Calculations on Sc substituting for Y (6-fold site) in YNi3Ga2 [P6/mmm] (1 in 6) with r2SCAN+rVV10 yield a near-Fermi-level density of states (DOS, window half-width ≈ 0.4 eV) of 0.516 states/eV per atom.
Calculations on the (110) surface of FeNi5 [Pmmm] (4.0 Å film) with DFT (PBEsol) yield an electron work function of 5.13 eV.
Calculations on a chlorine-for-polonium substitution in tetragonal CuFr5O2Po [P4/mmm, tetragonal] (1/4 substitution) with HLE16 yield a total magnetic moment per cell of 1.028 Bohr magnetons and a max. atomic spin moment ms of 0.015 Bohr magnetons.
Calculations on a lead-for-bismuth substitution in cubic AuBiPdPt [F-43m, cubic] (1/8 substitution) with HSE06 hybrid DFT yield a ΔE_sub of -0.16 eV.
With r2SCAN meta-GGA, we obtain for cubic Co7Mn [Fm-3m, cubic] a near-Fermi-level density of states (DOS, window half-width ≈ 0.4 eV) of 0.691 states/eV per atom, a spin polarisation near the Fermi level of -56.23 % and a max. atomic spin moment ms of 3.381 Bohr magnetons.
Calculations on rhombohedral ordered Ba0.5Sr0.5Te(11-20) surface [R3m, rhombohedral] (thickness t = 9.4 Å) with HSE06 hybrid DFT yield an E_vac − E_CBM of 2.07 eV.
Calculations on a selenium-for-bromine substitution in a sheet of BrI2La (1/8 substitution) with HSE06 hybrid DFT yield an ionization potential of 6.88 eV.
Calculations on PdCu2Sn2 [P-6m2] with PET-OMat-S (machine-learned potential) yield a volume per atom of 18.6 Å³/atom.
With PBEsol+DMFT, we obtain for a titanium-for-gallium substitution in orthorhombic AgCd2GaS4 [Pmn21, orthorhombic] (1/4 substitution) a largest paramagnetic-state d-shell local moment at long times of 0.977 Bohr magnetons and a largest instantaneous d-shell moment m_inst of 1.498 Bohr magnetons.
Calculations on orthorhombic NNb3Si [Cmcm, orthorhombic] with MACE-MPA-0 (machine-learned potential) yield a volume per atom of 14.0 Å³/atom.
Calculations on trigonal C2MoV(10-10) surface [P-3m1, trigonal] (thickness t = 12.4 Å) with DFT (PBEsol) yield an electron work function of 4.63 eV.
With r2SCAN meta-GGA, we obtain for a mercury-for-silver substitution in rhombohedral AgC2N2Na [R-3m, rhombohedral] (1/4 substitution) (remark: doubtful) an average bond length at the dopant site (2 nearest neighbors) of 1.997 angstrom.
With r2SCAN meta-GGA, we obtain for the (10-11) surface of Fe7Pt6 [R-3m] (4.1 Å film) a total magnetic moment per atom of 1.86 μ_B/atom.
Calculations on rhombohedral ordered LaP0.5As0.5 [R-3m, rhombohedral] with HSEsol yield a theoretical electronic band gap of 0.00 eV.
Calculations on the (010) surface of RhNbO4 [P2/c] (11.4 Å film) with HISS (remark: doubtful: it includes the strain energy of another functional's geometry) yield a surface energy of 1.65 J/m^2.
Calculations on a zinc-for-aluminum substitution (site 4 of 4) in trigonal Al9MoPtW [P312, trigonal] (1/27 substitution) with r2SCAN meta-GGA yield a near-Fermi-level density of states (DOS, window half-width ≈ 0.4 eV) of 0.422 states/eV per atom.
Calculations on orthorhombic Pt3TaTi4 [Cmmm, orthorhombic] with r2SCAN meta-GGA yield a volume per atom of 16.0 Å³/atom.
Calculations on orthorhombic AsHLi2Sr [Cmcm, orthorhombic] with r2SCAN meta-GGA yield a reciprocal of the direction-averaged inverse hole effective mass of 0.404 m_e, a modulus of rigidity (Hill average) of 30.46 GPa, an aggregate Young's modulus Y (VRH) of 72.59 GPa, a ν (Hill average) of 0.192, a polycrystalline longitudinal elastic wave velocity vl of 4.842 km s⁻¹ and a transverse wave speed cT in a polycrystalline solid of 2.991 km s⁻¹.
With r2SCAN+D3(BJ)-ATM, we obtain for monoclinic CuLaSrTe3(010) surface [P21/m, monoclinic] (thickness t = 8.7 Å) an E_vac − E_CBM of 3.18 eV.
Calculations on trigonal Rb2S4ScY(11-20) surface [P-3m1, trigonal] (thickness t = 5.9 Å) with DFT-LDA yield an E_vac − E_CBM of 2.78 eV.
Calculations on a neutral rhodium-on-germanium antisite in trigonal Ga2GeRh2 [P-3m1, trigonal] (supercell of 30 atoms) with PBEsol+DMFT yield a largest paramagnetic-state d-shell local moment at long times of 0.152 Bohr magnetons and a largest instantaneous d-shell moment m_inst of 1.246 Bohr magnetons.
Calculations on a neutral gold monovacancy in rhombohedral AuO2Y [R-3m, rhombohedral] (supercell of 28 atoms) with mTASK yield a total magnetic moment per cell of 1 Bohr magnetons and a max. atomic spin moment ms of 0.121 Bohr magnetons.
With OFR2, we obtain for a neutral gallium monovacancy (5-fold site) in tetragonal Ga6RhSr [P4/mmm, tetragonal] (supercell of 32 atoms) a near-Fermi-level density of states (DOS, window half-width ≈ 0.4 eV) of 0.395 states/eV per atom.
With HSE06 hybrid DFT, we obtain for orthorhombic SiTi(010) surface [Cmcm, orthorhombic] (thickness t = 18.6 Å) a near-Fermi-level density of states (DOS, window half-width ≈ 0.2 eV) of 0.462 states/eV per atom.
Calculations on a free-standing 2D crystal of monoclinic HfSbTe4 [C2/m, monoclinic] (1-layer) with r2SCAN+rVV10 (remark: doubtful: it includes the strain energy of another functional's geometry) yield a formation energy from the elements of -0.40 eV/atom.
Calculations on neutral interstitial carbon in cubic Al3BaFe [Pm-3m, cubic] (35-atom cell, chemical potentials of the pure elements) with AM05 (remark: doubtful: it includes the strain energy of another functional's geometry) yield a ΔEf of 1.67 eV.
Calculations on tetragonal AlBaSi2Zn [I-4m2, tetragonal] with HSE06 hybrid DFT yield a theoretical electronic band gap of 0.00 eV.
With DFT (PBEsol), we obtain for the (101) surface of Fe5Al4Si [P4/mmm] (11.0 Å film) a surface energy of 2.69 J/m^2.
As measured, bulk Pb0.8Sn0.2S (alloy, Pnma) has a band gap of 1.22 eV (295 K, diffuse reflectance). Calculations on tetragonal Pb4S5Sn(100) surface [I4/m, tetragonal] (thickness t = 18.6 Å) with DFT (PBEsol) (remark: doubtful: the cells may differ in a second way, such as a distortion that only some of them made, so their differences needn't come from the stated change) yield a theoretical electronic band gap of 0.59 eV.
With DFT-LDA, we obtain for rhombohedral IrO12Y6 [R-3, rhombohedral] a max. atomic spin moment ms of 1.474 Bohr magnetons.
With HSE12s, we obtain for a neutral copper monovacancy in hexagonal CaCu2Zn9 [P6/mmm, hexagonal] (supercell of 36 atoms) a near-Fermi-level density of states (DOS, window half-width ≈ 0.4 eV) of 0.242 states/eV per atom.
With HISS, we obtain for tetragonal HfSiTa(100) surface [P4/nmm, tetragonal] (thickness t = 7.6 Å) a near-Fermi-level density of states (DOS, window half-width ≈ 0.2 eV) of 0.684 states/eV per atom.